DFT-PBEsol run on hexagonal MoVNb₂Ta₂N₆ (P-6), +1% uniaxial strain parallel to [0001] finished: mean density of states in a window of roughly ±0.4 eV centred on EF = 0.351 states/eV per atom, total energy per atom referenced to zero strain = 1.768 meV per atom, uniaxial stress (tension positive) = 5.388 GPa
DFT-r2SCAN run on MoAsF (R3m), +2.25% uniaxial strain along [1-100] (remark: doubtful) finished: reciprocal of the direction-averaged inverse hole effective mass = 1.517 m_0
DFT-PBE run on tetragonal Mo₆TaTi (P4/mmm), +3% uniaxial strain parallel to [100] finished: mean density of states in a window of roughly ±0.2 eV centred on EF = 0.596 states/eV per atom, total energy per atom referenced to zero strain = 9.351 meV per atom, uniaxial stress (tension positive) = 6.298 GPa
WC run on hexagonal NbTa₂C₃ (P-6m2) finished: mean density of states in a window of roughly ±0.4 eV centred on EF = 0.446 states/eV per atom
vdW-DF-C09 run on hexagonal AgScGe (P-62m) finished: mean density of states in a window of roughly ±0.2 eV centred on EF = 0.184 states/eV per atom
DFT-PBEsol run on hexagonal Cu₃Ni (P-6m2) finished: length of lattice vector a = 2.488 Å, unit-cell parameter c = 8.215 Å, crystallographic density Dx = 9.401 g/cc, mean nearest-neighbor separation = 2.488 Å
DFT-PBE run on tetragonal MgBaGe (P4/nmm) finished: crystallographic density Dx = 4.457 g/cc, mean nearest-neighbor separation = 3.067 Å, length of lattice vector a = 4.689 Å, unit-cell parameter c = 7.937 Å, average of the 4 shortest interatomic distances from the Mg site = 2.865 Å; vs experimental value: density 4.54 g/cm³ (anti-PbFCl type, directly measured density), a = 4.64, c = 7.92 Å (diffraction)
DFT-PBEsol run on rhombohedral ZnK₄P₂ (R-3m), +4.5% (0001) biaxial strain, out-of-plane dimension fixed (remark: doubtful) finished: static dielectric constant ε0 = 10.0
DFT-PBEsol run on rhombohedral Al₂GaB₂N₅ (R3m) finished: static dielectric constant ε0 = 10.9
DFT-r2SCAN run on rhombohedral TlCuO₂ (R-3m) finished: mean carrier speed at the Fermi energy = 1.889 10⁵ m/s
PBE+D3(BJ) run on tetragonal Cr₂SSe (P4mm) finished: formation enthalpy = -0.40 eV/atom
DFT-PBEsol run on trigonal Al₄PAsSb₂ (P3m1) (remark: doubtful: the gap is so narrow that the bands may be inverted) finished: CBM effective mass = 0.21 m_0
LAK run on WVF6Cl2 (Fm-3m) finished: maximum site-projected spin moment = 2.657 μ_B
DFT-PBEsol run on rhombohedral InAg (R-3m), under biaxial strain of +1% in the (0001) plane finished: cell volume per atom = 20.3 A^3/atom
rigid-ion Morse (force field) run on orthorhombic TiZrBa₂O₆ (Amm2), +0.5% uniaxial strain parallel to [100] (remark: doubtful) finished: cell volume per atom = 13.9 A^3/atom
WC run on orthorhombic SnSiO₄ (Cmmm), +1.6% uniaxial strain parallel to [100] finished: theoretical band gap = 1.94 eV
DFT-PBEsol run on κ-AlFe₃C (remark: doubtful) finished: isotropic Poisson ratio (VRH) = 0.235, longitudinal wave speed cL in a polycrystal = 6.877 km s⁻¹
WC run on hexagonal Cu₃Au (P-6m2) finished: theoretical band gap = 0.00 eV; vs experimental value: Cu3Au (phase not stated): band gap 0 eV (metallic, no gap)
PET-OMat-S (machine-learned potential) run on orthorhombic ZrSiCSn (Pmm2) finished: lowest optical phonon frequency at Γ (imaginary shown as negative) = -61.56 1/cm
PBE+D3(BJ) run on trigonal Re₂W₂Se₇Te (P3m1) finished: length of lattice vector a = 3.336 Å, unit-cell parameter c = 25.34 Å, crystallographic density Dx = 9.661 g/cc, mean nearest-neighbor separation = 2.544 Å
DFT-PBEsol run on NbSn2 (Fddd) finished: mean density of states in a window of roughly ±0.4 eV centred on EF = 0.525 states/eV per atom
DFT-PBE run on Ti3FeCo8 (P63mc) finished: cell volume per atom = 12.1 A^3/atom
mBJ run on tetragonal ZrO₂ (zirconia) (P4₂/nmc) finished: CBM effective mass = 0.98 m_0
EAM (force field) run on monoclinic CuCoFe₂ (P2/m) finished: bulk elastic modulus = 139 GPa